## LiSSc₄Se₅ (space group C2/m)
r2SCAN meta-GGA results
calculated band gap: 0.00 eV

## BaCdPSb (space group I4/mmm)
HSE06 hybrid DFT results
calculated band gap: 0.00 eV

## InNaTe₄Zn₂ (space group I4̄2m)
HSEsol results
calculated band gap: 1.85 eV

## BrO₄Y₃ (space group Cmcm)
HSE06 hybrid DFT results
calculated band gap: 5.78 eV

## stannic sulfide (space group Fd3̄m)
HSE06 hybrid DFT results
calculated band gap: 2.15 eV
measured: SnS2 (P-3m1): band gap = 2.1 eV (n-type)

## LiTCB (space group P4̄3m)
DD-r2SCANH results
calculated band gap: 10.83 eV

## ZnTe (space group F-43m)
an optimally tuned hybrid with spin-orbit coupling results
calculated band gap: 2.35 eV
measured: band gap = 2.26 eV

## GaO₃Si (space group P3̄1m)
HSE06 hybrid DFT results
calculated band gap: 5.49 eV

## O₉Pt₄V₂ (space group C2/c)
r2SCAN+U results
calculated band gap: 0.25 eV

## Ca₂InN₄P (space group Pmn2₁)
HSE06 hybrid DFT results
calculated band gap: 2.12 eV

## Ba₃LiO₂₁Ta₃Ti₅ (space group Cmc2₁)
HSE06 hybrid DFT results
calculated band gap: 3.86 eV

## AlCa₂O₆Ta (space group P2₁/c)
DD-r2SCANH with spin-orbit coupling results
calculated band gap: 6.91 eV

## BaAl2O(BO3)2 (space group R32)
HSE06 hybrid DFT results
calculated band gap: 6.39 eV
measured: optical gap = 6.19 eV

## C₄Er₃Ru (space group Immm)
r2SCAN meta-GGA results
remark: 4f levels left out
calculated band gap: 0.00 eV

## CoMnTe (space group F4̄3m)
r2SCAN meta-GGA results
calculated band gap: 0.00 eV

## monocalcium dialuminate (space group Pnma)
HSE06 hybrid DFT results
calculated band gap: 5.72 eV

## BCuHg₂Se₄ (space group I4̄)
HSE06 hybrid DFT results
calculated band gap: 0.76 eV

## orthorhombic zinc silicon nitride
HSE06 hybrid DFT results
calculated band gap: 4.91 eV

## Ag₂GeMgS₄ (space group Pc)
an optimally tuned hybrid with spin-orbit coupling results
calculated band gap: 3.12 eV

## HoNiCu4 (space group P-6m2)
r2SCAN meta-GGA results
remark: 4f levels left out
calculated band gap: 0.00 eV

## GeInTe₃ (space group R3̄)
an optimally tuned hybrid with spin-orbit coupling results
calculated band gap: 0.95 eV

## AlBa₂C₄LiN₈ (space group P2₁2₁2₁)
DD-RSH-CAM with spin-orbit coupling results
calculated band gap: 7.08 eV

## CdSiBi2 (space group I-42d)
HSE06 hybrid DFT results
calculated band gap: 0.00 eV

## AlSc₃Zn₂ (space group Cmmm)
r2SCAN meta-GGA results
calculated band gap: 0.00 eV

## Mg₂O₃Zn (space group P3̄m1)
DD-r2SCANH with spin-orbit coupling results
calculated band gap: 6.58 eV

## O₅RaSi₂ (space group C2/c)
r2SCAN meta-GGA results
calculated band gap: 5.19 eV

## SrNb6O16 (space group Cm)
HSE06 hybrid DFT results
calculated band gap: 3.77 eV

## defect chalcopyrite Al₂CdTe₄
G0W0 with spin-orbit coupling results
calculated band gap: 2.74 eV

## Bi₄O₇ (space group P1̄)
HSE06 hybrid DFT results
calculated band gap: 2.19 eV
measured: band gap = 1.82 eV (powder, UV-vis diffuse reflectance)

## AsInSeZn (space group R3m)
HSE06 hybrid DFT results
calculated band gap: 1.02 eV

## Fe2CoAl (space group P4/nmm)
r2SCAN meta-GGA results
calculated band gap: 0.00 eV

## Ca3Al2O6 (space group R3c)
HSE06 hybrid DFT results
calculated band gap: 5.60 eV